ScNi2Zn in P4/mmm / r²SCAN / length of lattice vector a: 3.126 Å / lattice parameter c: 5.549 Å
Ti2Sn in Cmcm, Ga incorporated on the Sn sublattice, 1 in 12 / r²SCAN / length of lattice vector a: 3.607 Å / b-axis lattice constant: 13.75 Å / lattice parameter c: 4.386 Å / average bond length at the dopant site (10 nearest neighbors): 2.838 Å / volumetric strain based on volume per atom: -0.921 %
NaUO4 in R-3m / GGA-PBEsol / length of lattice vector a: 3.943 Å / lattice parameter c: 17.76 Å; vs experimental value: a = 3.954, c = 17.66 Å (diffraction)
rock-salt ScN / r²SCAN / length of lattice vector a: 13.49 Å; vs experimental value: a = 4.502 Å (rocksalt)
Ba5Ca in P4/mmm / r²SCAN / length of lattice vector a: 5.052 Å / lattice parameter c: 14.38 Å
RhCu2In in P4/mmm, Ge incorporated on the In sublattice, 1 in 8 / r²SCAN / length of lattice vector a: 3.767 Å / lattice parameter c: 3.951 Å / average bond length at the dopant site (12 nearest neighbors): 2.651 Å / volumetric strain based on volume per atom: -1.188 %
Pb4Sn2SeTe5 in P3m1, Ge substituting for Pb (site 4 of 4), 1 in 12 / r²SCAN / length of lattice vector a: 4.513 Å / lattice parameter c: 22.60 Å / average bond length at the dopant site (6 nearest neighbors): 3.176 Å / volumetric strain based on volume per atom: -0.410 %
V2IrC, (11-20) slab, about 7 Å thick (on the ordered crystal's own axes) / GGA-PBEsol / length of lattice vector a: 4.887 Å / b-axis lattice constant: 6.699 Å / mean NN distance: 2.090 Å / thickness between the outermost atoms: 5.834 Å
RhBr3, atomically thin sheet / HSE06 / length of lattice vector a: 6.344 Å / thickness between the outermost atoms: 2.786 Å
Pt3Cu in R-3m / r²SCAN / length of lattice vector a: 2.738 Å / lattice parameter c: 26.75 Å / ρ: 18.61 g cm⁻³ / mean NN distance: 2.651 Å / smallest interatomic separation: 2.622 Å
La2PbI2 in P-3m1 / r²SCAN+D3(BJ) / length of lattice vector a: 4.651 Å / lattice parameter c: 10.89 Å
HfWSi2C4 in P3m1, Al incorporated on the Si sublattice (site 1 of 2), 1 in 8 / r²SCAN / length of lattice vector a: 3.236 Å / lattice parameter c: 10.94 Å / average bond length at the dopant site (4 nearest neighbors): 2.027 Å / volumetric strain based on volume per atom: 1.016 %
Pd5Sn2 in C2/c, In incorporated on the Sn sublattice, 1 in 8 / r²SCAN / length of lattice vector a: 8.691 Å / b-axis lattice constant: 12.48 Å / lattice parameter c: 5.688 Å / average bond length at the dopant site (10 nearest neighbors): 2.791 Å / volumetric strain based on volume per atom: -0.389 %
TiCoAs in Pnma / r²SCAN / length of lattice vector a: 6.201 Å / b-axis lattice constant: 3.679 Å / lattice parameter c: 6.988 Å / ρ: 7.571 g cm⁻³ / mean NN distance: 2.412 Å / smallest interatomic separation: 2.325 Å
D03 Mn3Si, Sn incorporated on the Si sublattice, 1 in 8 / r²SCAN (remark: doubtful: the cells may be in different spin or electronic states, so their differences needn't come from the stated change) / length of lattice vector a: 5.702 Å / average bond length at the dopant site (8 nearest neighbors): 2.574 Å / volumetric strain based on volume per atom: 7.266 %
Y2Pd3RhGe4 in C222, Au incorporated on the Pd sublattice (4-fold site), 1 in 9 / r²SCAN / length of lattice vector a: 5.788 Å / b-axis lattice constant: 5.777 Å / lattice parameter c: 10.83 Å / average bond length at the dopant site (4 nearest neighbors): 2.568 Å / volumetric strain based on volume per atom: 0.566 %